Calculated properties

[HSE06@PBE] Ge₄STe₃ in Pm, no. 6, +2.25% equibiaxial strain in (001), other strain components zero: calculated band gap = 0.80 eV
[PBEsol] PtLi₃Sn₄ in P2/m, no. 10, lattice fixed to that of PtCu₃Sn₄: mean distance to the nearest neighbour = 2.614 Å, mean distance from the Li site to its 8 nearest neighbours = 2.674 Å
[MACE-MPA-0 (machine-learned potential)] BaAl₂RuO₆ in R32, no. 155: volume = 11.5 Å³ per atom
[LDA] CoNiGeSi in Pmn21, -1.2% uniaxial strain along [010]: calculated band gap = 0.00 eV
[PBE] Ti₃SnS₈ in P4̄m2, no. 115, under 20 GPa pressure: volume = 16.3 Å³ per atom
[PBEsol] VSe in Cmcm, at 8 GPa: volume = 15.5 Å³ per atom [experimental value: VSe (P63/mmc) at ambient pressure: volume 16.59 Å³/atom (diffraction)]
[PET-OMAD-S (machine-learned potential)] TaW₄CN₄ in P6̄m2, no. 187: volume = 10.3 Å³ per atom
[r2SCAN] HfTi₃N₄ in R3̄m, no. 166, uniaxial strain ε = +2% along [0001]: lattice constant a = 3.042 Å, lattice constant c = 30.41 Å, density = 7.729 g/cm³, mean distance to the nearest neighbour = 2.157 Å, shortest distance from Ti to its first shell of neighbours = 2.141 Å, longest distance from Ti to its first shell of neighbours = 2.165 Å
[MACE-MPA-0 (machine-learned potential)] NaPd2O3 in R-3m: bulk modulus = 50 GPa
[LDA] Bi₂SbSe₃ in P3̄m1, no. 164: calculated band gap = 0.00 eV
[PBE] WMoSe₆ in P4mm, no. 99 (remark: doubtful): density of states within about 0.2 eV of the Fermi level = 0.341 states/eV per atom
[PET-MAD-S 1.6+D3(BJ) (machine-learned potential)] Hf₃ZrO₈ in P4̄2m, no. 111, -3.6% equibiaxial strain in (001), other strain components zero (remark: without LO-TO splitting): top optical phonon = 793 cm⁻¹
[PBE+D3(BJ)] BiSb₃Te₆ in R3m, no. 160: lattice constant a = 4.302 Å, lattice constant c = 59.87 Å, density = 6.955 g/cm³, mean distance to the nearest neighbour = 3.049 Å, shortest distance from Bi to its first shell of neighbours = 3.060 Å, longest distance from Bi to its first shell of neighbours = 3.231 Å
[EAM (force field)] W₆PtCu in Pm3̄, no. 200: bulk modulus = 268 GPa
[GW (G₀W₀@PBE)] zinc-blende ZnS in F4̄3m, no. 216, uniaxial strain ε = +0.8% along [001]: calculated band gap = 3.10 eV [experimental value: unstrained ZnS (zincblende, F-43m): band gap 3.7 eV (300 K)]
[PBE+U] CaCuCrF₆ in P3̄1c, no. 163: lattice constant a = 5.453 Å, lattice constant c = 9.700 Å